- pyrite-type osmium(IV) sulfide: PBEsol volume 14.7 Å³/atom [experimental value: volume = 14.79 Å³/atom (diffraction)]